Calculated properties

| Formula | Space group | System | measured | Theory | Remark | Result |
|---|---|---|---|---|---|---|
| hexagonal close-packed Mg | - | biaxially strained by +0.5% in the (0001) plane | - | GGA-PBEsol | - | density of states N(E) averaged over approximately E$_F$ ± 0.2 eV 0.430 states/eV per atom; orientationally averaged unscreened plasma frequency 7.713 eV; intraband plasma frequency ω$_p$ (E ∥ ab) 7.537 eV; intraband plasma frequency ω$_p$ (E ∥ c) 8.053 eV; ⟨ρλ⟩ (orientational average) 9.621 10⁻¹⁶ Ω m²; (ρλ)_ab 9.970 10⁻¹⁶ Ω m² |
| Cd$_2$CaSb$_2$ | #164 | - | - | GGA-PBEsol | without LO-TO splitting | highest phonon wavenumber at q = 0 (without LO–TO splitting) 165 cm-1 |
| CrCaSe₄ | I4₁/amd | - | - | GGA-PBEsol | - | ρ$_{calc}$ 4.173 g/cm³; nearest-neighbor distance averaged over all atoms 2.319 Å; lattice parameter a 9.405 Å; unit-cell parameter c 7.340 Å; average distance from the Se site to its first coordination shell 2.189 Å |
| fcc Ir | Fm-3m | +1.5% biaxial strain in the (001) plane | unstrained Ir (Fm-3m): volume 14.15 Å³/atom (diffraction) | r2SCAN meta-GGA | - | mean atomic volume 14 Å3/atom |
| D022 TiAl3 | I4/mmm | at 3 GPa | - | GGA-PBEsol | - | volume change -2.523 % |
| merenskyite (PdTe$_2$) | - | -4.5% strain along [11-20], no Poisson relaxation | unstrained PdTe2 (P-3m1): resistivity 23 μΩ cm (single crystal, 295 K, electrical transport) | GGA-PBEsol | - | bulk resistivity at room temperature 14 μΩ·cm |
| AlB2-type TaB2 | P6/mmm | -2.4% uniaxial strain along [11-20] | - | GGA-PBE | - | density of states N(E) averaged over approximately E$_F$ ± 0.2 eV 0.345 states/eV per atom; mean carrier speed at the Fermi energy 8.479 10⁵ m/s; energy difference ΔE with respect to the unstrained lattice 9.218 meV atom⁻¹; uniaxial stress (+ tensile, − compressive) -12.97 GPa |
| cubic BAs | F-43m | at 2.5 GPa | BAs (F-43m) at ambient pressure: volume 13.63 Å³/atom (diffraction) | GFN1-xTB (tight binding) | - | mean atomic volume 13 Å3/atom |